Computed values

With HSE12s, we obtain for C4Si3W (Amm2) (-1.5% (001) biaxial strain) a volume of 11 Å³ per atom.
With PET-OMat-S+D3(BJ) (machine-learned potential), we obtain for alpha-quartz SiO2 (P3221) a volume of 13 Å³ per atom. When it is measured, the volume is 12.56 Å³/atom (298 K, diffraction).
Calculations on CoPt2Sc3 (P4/mmm) with PET-OMat-S (machine-learned potential) yield a volume of 17 Å³ per atom.
Calculations on BaCdOPo (P63mc) with PET-MAD-S 1.6 (machine-learned potential) yield a volume of 29 Å³ per atom.
With PET-OMat-S (machine-learned potential), we obtain for CsNaMg2As2 (P4mm) a volume of 30 Å³ per atom.
With PET-MAD-S 1.6 (machine-learned potential), we obtain for Cd3ZnTe4 (P-43m) a volume of 33 Å³ per atom.
With TM, we obtain for Al2C4Nb3Ti3 (P-3m1) a volume of 13 Å³ per atom.
With PBEsol, we obtain for AsIn4N3 (Pm-3m) a volume of 15 Å³ per atom.
With HSE06, we obtain for Al4MoNbRh2 (P-4m2) a volume of 15 Å³ per atom.
With PBEsol, we obtain for BeP2Rb4 (R-3m) a volume of 35 Å³ per atom.
Calculations on NbPd (Pmma) with PET-OMat-S (machine-learned potential) yield a volume of 17 Å³ per atom.
Calculations on O8Sc3Y (Cm) with PBEsol yield a volume of 11 Å³ per atom.
Calculations on Ag2CoSe4Sn (I-4) with PBEsol (remark: not the ground state) yield a volume of 25 Å³ per atom.
With PET-OMAD-S (machine-learned potential), we obtain for delafossite silver indium oxide (R-3m) (+1.6% (11-20) biaxial strain) a volume of 15 Å³ per atom. In experiments on unstrained AgInO2 (R-3m), the volume is 14.63 Å³/atom (diffraction).
Calculations on Ag6TeO6 (R-3) with SevenNet-0 (machine-learned potential) (remark: doubtful: it relaxed to a cell whose proportions differ from the given one's by over 8%) yield a volume of 15 Å³ per atom.
Calculations on Cr2GaC (R3m) with MACE-MPA-0 (machine-learned potential) yield a volume of 11 Å³ per atom.
With optB88-vdW, we obtain for GePtSi (P-62m) a volume of 17 Å³ per atom.
With r2SCAN, we obtain for AuV8 (I4/mmm) (-2% (001) biaxial strain) a volume of 13 Å³ per atom.
With TM, we obtain for Al4AsS3 (I4/mmm) a volume of 17 Å³ per atom.
With r2SCAN, we obtain for caesium hexafluorotantalate (Fm-3m) a volume of 30 Å³ per atom.
Calculations on RuSi2W (P-6m2) with r2SCAN yield a volume of 14 Å³ per atom.
With PET-MAD-S 1.6 (machine-learned potential), we obtain for GaInMgSe2Te2 (C2) a volume of 31 Å³ per atom.
Calculations on BaMg2O8P2 (P-3) with PBEsol yield a volume of 15 Å³ per atom.
With SevenNet-0 (machine-learned potential), we obtain for Hg3STe3Zn (R3m) (+1.2% (11-20) biaxial strain) a volume of 33 Å³ per atom.
Calculations on C7Ge4Si (P3m1) with GFN1-xTB (tight binding) yield a volume of 11 Å³ per atom.
Calculations on Hg2Pb3Se2Te3 (R3m) with PBEsol yield a volume of 29 Å³ per atom.
With WC, we obtain for GaBr2I (P63/mmc) a volume of 39 Å³ per atom.
With HSE06, we obtain for disodium disulfide (R3m) a volume of 23 Å³ per atom. In experiments on NaS (R-3m), the volume is 26.23 Å³/atom (diffraction).
With mBEEF, we obtain for KNaZn2P2 (P4mm) a volume of 22 Å³ per atom.
With r2SCAN, we obtain for MnIr (Pmma) a volume of 14 Å³ per atom. Experimentally, MnIr (P4/mmm) has a volume of 13.53 Å³/atom (diffraction).
Calculations on Ca2LaNi (P4mm) with r2SCAN+rVV10 yield a volume of 30 Å³ per atom.
Calculations on As4CuWZn2 (I-42m) with vdW-DF2 yield a volume of 25 Å³ per atom.